Q: What does GGA-PBEsol give for ZnCo6P4 in P-6m2?
A: The DOS within ~0.4 eV of EF is 0.564 states/eV per atom.

Q: What does r²SCAN give for Rb₄Fe₂O₅ in C2/c, no. 15?
A: The magnetic moment per atom is 0.00 μ_B/atom.

Task: estimate the GGA-PBEsol result for rutile tin dioxide in P4₂/mnm, no. 136 (uniaxial strain ε = -3% along [001]).
Answer: lowest optical phonon frequency at Γ (imaginary shown as negative) 95.71 1/cm

Task: estimate the GGA-PBE result for Zr₃VN₄ in Pm3̄m, no. 221 (under biaxial strain of +0.5% in the (001) plane).
Answer: cell volume per atom 11.6 Å3/atom

Q: What does HSE give for epsilon-iron monosilicide in P2₁3, no. 198 (remark: doubtful: the step to a band edge, which was taken from another method's bands, may not hold here)?
A: The computed minimum direct energy gap is 1.421 eV.
When it is measured, the smallest direct gap is 0.07 eV (cubic FeSi (B20), single crystal, 7 K, spectroscopic ellipsometry).

Q: What does PET-OMat-S (machine-learned potential) give for ScYN₂ in P4/mmm, no. 123?
A: The lowest optical phonon frequency at Γ (imaginary shown as negative) is -118.7 1/cm.

Task: estimate the CHGNet 0.3.0 (machine-learned potential) result for Al₃Ta₃N₈ in P6̄, no. 174 (external pressure of 5 GPa).
Answer: cell volume per atom 13.7 Å3/atom

Q: What does vdW-DF-cx give for spinel iron chromium sulfide in Fd3̄m, no. 227?
A: The magnetic moment per atom is 0.29 μ_B/atom.
As measured, FeCr2S4 (Fd-3m) has a saturation moment per atom of 0.214 μB (spinel).

Task: estimate the GGA-PBE result for ZnMnSeS in P3m1, no. 156 (under biaxial strain of +1.6% in the (0001) plane, other dimensions fixed).
Answer: largest local spin magnetic moment μ_spin 4.273 μB, ΔE vs. the undeformed cell 4.129 meV atom⁻¹ and direction-averaged in-plane stress σip (positive for tension) 1.981 GPa

Task: estimate the LAK result for HfPtSi in F4̄3m, no. 216 (uniaxial strain ε = +3% along [001]).
Answer: cell volume per atom 19.1 Å3/atom
In the lab, unstrained HfPtSi (Pnma) shows a volume of 15.91 Å³/atom (diffraction).

Q: What does GGA-PBE give for V9CoC6 in I4/m?
A: The cell volume per atom is 9.3 Å3/atom.

Q: What does r²SCAN give for KTlI₂ in P3̄m1, no. 164?
A: The lowest optical phonon frequency at Γ (imaginary shown as negative) is 37.06 1/cm.

Q: What does PBE+U give for YCo₂NiO₆ in Cmcm, no. 63?
A: The heat of formation is -1.70 eV atom⁻¹.

Q: What does GGA-PBE give for Sr₂HfGeO₆ in Fm3̄m, no. 225 (using the Sr₂HfSnO₆ cell parameters)?
A: The mean NN distance is 2.191 angstrom and the average distance from the Ge site to its 6 nearest neighbors is 1.992 angstrom.

Q: What does PBEsol+SOC give for ordered Sn₀.₂₅Ge₀.₇₅ in P3m1, no. 156 (under biaxial strain of +1.6% in the (0001) plane)?
A: The DOS within ~0.2 eV of EF is 0.094 states/eV per atom, the ΔE vs. the undeformed cell is 5.427 meV atom⁻¹ and the direction-averaged in-plane stress σip (positive for tension) is 2.053 GPa.

Q: What does PET-OMat-S (machine-learned potential) give for NiAgAl₂ in R3m, no. 160?
A: The lowest optical phonon frequency at Γ (imaginary shown as negative) is 78.22 1/cm.

Q: What does HSEsol give for Ge₃SeTe₂ in C2/m, no. 12?
A: The computed minimum direct energy gap is 0.508 eV.

Task: estimate the r2SCAN+SOC result for ZrV₂Nb₂N₅ in Imm2, no. 44.
Answer: DOS within ~0.2 eV of EF 0.527 states/eV per atom

Q: What does GGA-PBEsol give for CuMnSb in I4̄m2, no. 119 (uniaxial strain ∥ [001]: +2%, transverse dimensions constant)?
A: The DOS within ~0.4 eV of EF is 0.397 states/eV per atom, the largest local spin magnetic moment μ_spin is 3.873 μB, the ΔE vs. the undeformed cell is 2.333 meV atom⁻¹ and the uniaxial tensile stress (negative in compression) is 2.235 GPa.
Measurements on unstrained CuMnSb (F-43m) find an ordered moment of 3.4 μB (for Mn, 10 K, time-of-flight neutron powder diffraction refinement).

Task: estimate the GW (G0W0@PBE) result for antifluorite sodium oxide.
Answer: computed minimum direct energy gap 3.485 eV

Task: estimate the PET-OMat-S (machine-learned potential) result for ordered Ge₁.₅Si₁.₅N₄ in Pm, no. 6 (uniaxial strain ε = -0.5% along [100]).
Answer: cell volume per atom 11.6 Å3/atom

Q: What does GGA-PBEsol give for ordered FeSe₀.₇₅Te₀.₂₅ in Pmm2, no. 25 (under biaxial strain of +2% in the (001) plane)?
A: The magnetic moment per atom is 0.95 μ_B/atom.

Q: What does LDA give for ordered W₀.₅Mo₀.₅Te₂ in P6̄m2, no. 187 (under biaxial strain of -1.5% in the (0001) plane)?
A: The hole effective mass (harmonic mean over directions) is 0.564 m0.

Q: What does GGA-PBEsol give for Li₃Al₂Bi₂ in C2/m, no. 12 (under biaxial strain of -2.4% in the (100) plane, other dimensions fixed) (remark: doubtful)?
A: The ΔE vs. the undeformed cell is 6.600 meV atom⁻¹.

Q: What does GGA-PBEsol give for MgSiNSb in P3m1 (+2% uniaxial strain along [0001], other dimensions held)?
A: The ΔE vs. the undeformed cell is 2.484 meV atom⁻¹ and the uniaxial tensile stress (negative in compression) is 1.931 GPa.

Q: What does revPBE give for MgSiN₂ (magnesium silicon nitride) in R3̄m, no. 166?
A: The computed minimum direct energy gap is 4.899 eV.
Experiment gives MgSiN2 (Pna21) a smallest direct gap of 6.35 eV (film, optical transmittance).

Q: What does BLYP give for cubic K2SiF6 in Fm-3m (+1.6% uniaxial strain along [001])?
A: The computed minimum direct energy gap is 7.224 eV.
Experiment gives unstrained K2SiF6 (Fm-3m) an optical gap of 9.6 eV (powder, 7.3 K, exciton peak in synchrotron VUV luminescence excitation spectrum).

Task: estimate the GGA-PBE result for rutile tungsten dioxide.
Answer: cell volume per atom 11.2 Å3/atom
When WO2 (P21/c) is measured, the volume is 11.09 Å³/atom (diffraction).

Task: estimate the SCAN result for LiVC₂O₆ in R32, no. 155 (remark: doubtful: it includes the strain energy of another functional's geometry).
Answer: heat of formation -1.88 eV atom⁻¹

Task: estimate the GGA-PBEsol result for HfTa₂C₃ in Cmmm, no. 65.
Answer: density 14.09 g/cm^3, mean NN distance 2.232 angstrom, a 4.492 angstrom, lattice constant b 13.47 angstrom and cell length c 4.490 angstrom

Task: estimate the GGA-PBE result for B2 RhZr.
Answer: cell volume per atom 17.9 Å3/atom
In experiments on RhZr (Pm-3m), the volume is 17.89 Å³/atom (diffraction).

Task: estimate the PBE+U result for Mn6O5F7 in C2.
Answer: cell volume per atom 12.0 Å3/atom